Formula & Symmetry & System & Theory & Remark & Result & measured \\
\hline
BaSr3Ni4Si4 & I4mm & +2.25% biaxial strain in the (100) plane, other dimensions held & HSE06 hybrid DFT & - & electronic density of states near the Fermi level (within about 0.4 eV) 0.539 states/eV per atom; strain energy 5.628 meV per atom; mean biaxial stress (tension positive) 1.356 GPa & - \\
Ba2Ag2S2Se & C2/m & +1.5% biaxial strain in the (001) plane & N12 & - & strain energy 2.733 meV per atom; mean biaxial stress (tension positive) 1.198 GPa & - \\
Ca2La4Sn2AsN & I4/mmm & - & WC & - & electronic density of states near the Fermi level (within about 0.2 eV) 0.587 states/eV per atom & - \\
chalcopyrite silver gallium selenide & - & +2.4% uniaxial strain along [110] & DFT-LDA & without LO-TO splitting & top zone-centre optical mode 252 1/cm & unstrained AgGaSe2 (I-42d): highest zone-centre phonon 252.1 cm⁻¹ (polarised infrared spectroscopy) \\
BeInAlSeS3 & P1 & - & r2SCAN+rVV10 & - & atomic volume 21.5 Å3/atom & - \\
BaMgTe2 & Cm & - & DSH & - & theoretical bandgap energy 2.41 eV & - \\
Sc3Pt2Au & P4/mmm & - & r2SCAN meta-GGA & - & lattice constant a 3.304 Å; lattice parameter c 10.03 Å; crystallographic density Dx 10.95 g/cm^3; mean nearest-neighbour distance 2.860 Å & - \\
MgAl2Se3S & Cm & - & r2SCAN+D3(BJ)-ATM & - & highest Gamma-point phonon wavenumber of the calculated cell 446.4 1/cm; mixing enthalpy with respect to P-42m MgAl2Se4 and P-42m MgAl2S4 4.296 meV per atom & - \\